Computed values

At the vdW-DF2 level, zincite (zinc oxide) shows a lattice constant a of 3.336 Å and a lattice constant c of 5.405 Å. In the lab, it shows a = 3.25, c = 5.204 Å (bulk).
According to r²SCAN+rVV10, stannite copper cadmium tin selenide (space group I4̄2m) has a lattice constant a of 5.824 Å and a lattice constant c of 11.403 Å. As measured, it has a = 5.834 Å (tetragonal).
At the vdW-DF-cx level, nichromite (nickel chromite) shows a lattice constant a of 8.224 Å. When it is measured, a = 8.32 Å (H1_1 (spinel type), diffraction).
At the vdW-DF-cx level, Na3AlF6 (space group P21/c) shows a lattice constant a of 5.450 Å, a lattice constant b of 5.667 Å, a lattice constant c of 9.532 Å and a cell angle β of 124.69 degrees. As measured, Na3AlF6 (P21/c) has a = 5.392, b = 5.601, c = 7.756 Å (monoclinic alpha phase, powder, 5 K, P21/n setting, neutron diffraction, on the paper's own axes).
According to r²SCAN-L, Hg₃AsS₄Cl (space group P6₃mc) has a lattice constant a of 7.553 Å and a lattice constant c of 9.223 Å. When Hg3AsS4Cl (P63mc) is measured, a = 7.45, c = 9.022 Å (single crystal, 293 K, single-crystal X-ray diffraction).
At the AM05 level, magnesium chromite (MgCr₂O₄) (space group Fd3̄m) shows a lattice constant a of 8.299 Å. Experiment gives it a = 8.32 Å (H1_1 (spinel type), diffraction).
At the AM05 level, intermetallic Th₇Rh₃ (space group P6₃mc) shows a lattice constant a of 9.881 Å and a lattice constant c of 6.197 Å. In experiments on Th7Rh3 (P63mc), a = 10.031, c = 6.287 Å (D102).
According to optB88-vdW, intermetallic Cu₆Sn₅ (space group C2/c) has a lattice constant a of 11.146 Å, a lattice constant b of 7.376 Å, a lattice constant c of 9.987 Å and a cell angle β of 98.67 degrees. In the lab, it shows a = 11.022, b = 7.282, c = 9.827 Å (on the paper's own axes).
At the rVV10 level, Ag₂In₂GeSe₆ (space group Cc) shows a lattice constant a of 12.978 Å, a lattice constant b of 7.665 Å, a lattice constant c of 12.928 Å and a cell angle β of 109.98 degrees. Measurements on Ag2In2GeSe6 (Cc) find a = 12.692, b = 7.492, c = 12.644 Å (on the paper's own axes).
At the BLYP level, CrF3 (space group R-3c) shows a lattice constant a of 5.221 Å and a lattice constant c of 13.373 Å. In the lab, it shows a = 4.98, c = 13.22 Å (trigonal).
According to BEEF-vdW, nantokite (copper(I) chloride) has a lattice constant a of 5.510 Å. In the lab, it shows a = 5.416 Å (sphalerite, 298 K).
According to optB86b-vdW, Ni3Sn-type LaAl3 (space group P63/mmc) has a lattice constant a of 6.666 Å and a lattice constant c of 4.597 Å. As measured, it has a = 6.667, c = 4.616 Å (Ni3Sn type, X-ray powder diffraction).